Computed values

Within r2SCAN meta-GGA, Sc2OsRh in Fm-3m, #225 is found to have a ΔE_f of -0.74 eV atom⁻¹.
Within GGA-PBE, ArC6 in Im-3m is found to have an average volume per atom of 7.1 Å³ per atom.
Within r²SCAN+rVV10, defect chalcopyrite HgAl2Se4 is found to have an average volume per atom of 25.5 Å³ per atom. As measured, HgAl2Se4 (I-4) has a volume of 24.99 Å³/atom (diffraction).
Within GGA-PBE, wurtzite ZnS is found to have a crystallographic density D_x of 4.01 g/cc, an energy above the convex hull of competing phases of -540 meV/atom and an atomization energy per atom of 2.90 eV atom⁻¹. As measured, it has a density of 4.09 g/cm³ (wurtzite 2H, X-ray density). As measured, ZnS (phase not stated) has a cohesive energy of 145 kcal/mol (thermochemical cycle).
Within r²SCAN+U, KNiRuO4 in Pm is found to have a crystallographic density D_x of 4.48 g/cc.
Within optB86b-vdW, Li2SmErTe4 in R-3m, #166 (remark: 4f levels left out) is found to have a calculated electronic band gap of 0.75 eV.
BaMgSiS4 in I-4, #82 was studied in HSE06 hybrid DFT, where its calculated electronic band gap equals 3.96 eV.
CsTaOF4 in P4/m was studied in r²SCAN+rVV10, where its average volume per atom equals 18.5 Å³ per atom.